DFT results

| Formula | Space group | Case | measured | Method | Calculated band gap E_g [eV] |
|---|---|---|---|---|---|
| Hf1 Se4 Zr1 | C2/m, No. 12 | +0.5% biaxial strain in the (100) plane | - | rev-vdW-DF2 | 0.36 |
| Pd1 S1 Se1 | P2₁/c, No. 14 | +1.5% shear strain between [010] and [100] | unstrained Pd1 S1 Se1 (alloy, Pbca): band gap = 0.65 eV | DFT (PBEsol) | 0.00 |
| Ge1 Si1 | P3m1, No. 156 | - | Si0.5Ge0.5 (alloy, amorphous): optical gap = 1.43 eV (film, hydrogenated a-Si,Ge:H, about 50 at.% Ge, magnetron sputtered, Tauc plot) | GW (G0W0 from PBE) | 0.91 |
| Be2 Cl1 N2 Y1 | P6̄m2, No. 187 | - | - | RPBE | 1.18 |